Calculated properties

Formula & Space group & Case & Theory & Remark & Result & experiment \\
\hline
ordered In$_{0.5}$Ga$_{0.5}$Sb & C222 & - & r²SCAN & - & atomic volume 25.6 Å³ per atom & - \\
GeC & R-3m & - & PBE+D3(BJ) & doubtful & c-axis lattice parameter 20.61 Å & - \\
TiSnS4 & - & sheet & PBE & doubtful & vacuum work function 6.60 eV & - \\
FeBr$_3$ & R-3 & - & rVV10 & - & wavenumber of the lowest-lying optical phonon at the Brillouin zone centre (negative if imaginary) 56.84 cm-1 & - \\
HfSnS4 & P-3m1 & - & PBE0 & - & calculated energy gap 2.45 eV & - \\
YScN$_2$ & Fd-3m & - & LDA & - & calculated energy gap 0.00 eV & - \\
Bi-IV & Cmce & - & PBE & - & maximum first-shell bond length around bismuth 3.782 Å & - \\
IrRh$_2$Co$_9$ & P-62m & +2.25% biaxial strain in (0001), no Poisson relaxation & PBEsol & - & net magnetization 1.42 μB/atom & - \\
InGaAl2N4 & P3m1 & -0.5% uniaxial strain along [1-100] & PBEsol & - & hole effective mass m$_h$* harmonically averaged over directions 0.678 m₀; energy difference ΔE with respect to the unstrained lattice 0.252 meV per atom; longitudinal stress in uniaxial tension (+) or compression (−) -1.253 GPa & - \\
MnS & Fm-3m & - & r²SCAN & not the ground state & net magnetization 2.42 μB/atom & - \\
WTiO$_4$ & Cmmm & uniaxial [001] strain of -1% & PBEsol & - & near-Fermi-level density of states (DOS, window half-width ≈ 0.2 eV) 0.580 states/eV per atom; energy difference ΔE with respect to the unstrained lattice 1.092 meV per atom; longitudinal stress in uniaxial tension (+) or compression (−) -3.072 GPa & - \\
ZnSiN$_2$ & R3m & +1.6% (0001) biaxial strain & r²SCAN+rVV10 & - & calculated E$_g$^dir 0.891 eV & - \\
CuZn$_2$As$_2$O$_8$ & P-1 & +1.5% (010) biaxial strain & PBEsol & - & atomic volume 12.3 Å³ per atom & unstrained CuZn2As2O8 (P-1): volume 12.04 Å³/atom (diffraction) \\
gamma-TiCu & P4/nmm & at 6 GPa & PBE & - & lattice constant a 3.078 Å; c-axis lattice parameter 5.851 Å; ρ$_{calc}$ 6.677 g/cm3; average nearest-neighbor distance 2.570 Å; min. Ti–1NN distance 2.608 Å; maximum first-shell bond length around titanium 3.121 Å & TiCu (amorphous) at ambient pressure: density 6.25 g/cm³; TiCu (γ, tetragonal, P4/nmm) at ambient pressure: a = 3.13, c = 5.91 Å (X-ray powder diffraction) \\
Pt$_2$GaBi & Pmmn & -3% biaxial strain in (001), no Poisson relaxation & PET-OMat-S (machine-learned potential) & - & energy difference ΔE with respect to the unstrained lattice 35.68 meV per atom; mean in-plane stress (negative in compression) -10.10 GPa & - \\
ZrSiO$_4$ & Pnc2 & constrained to the ZrTiO$_4$ lattice & PBEsol & doubtful & hole effective mass m$_h$* harmonically averaged over directions 2.303 m₀ & - \\